Simulation summary

1. B2O3-II: r2SCAN+rVV10 atomic volume 7 Å³ per atom; vs observed: B2O3 (P3121): volume = 9.05 Å³/atom (diffraction)